Computed values

## hafnium molybdenum nitride (HfMoN2) (P-6m2)
PET-OMat-S (machine-learned potential) results
V/N: 10.9 Å³ per atom

## Cs1 Ge1 I3 (R3m)
MACE-MPA-0 (machine-learned potential) results
V/N: 46.1 Å³ per atom
observed: volume 42.79 Å³/atom (293 K, diffraction)

## Al2 B1 Ga1 N4 (Pm), at 3 gigapascals
r2SCAN meta-GGA results
V/N: 9.3 Å³ per atom

## GeSi2O6 (C2), -2% uniaxial strain along [001]
rigid-ion Morse (force field) results
V/N: 13.5 Å³ per atom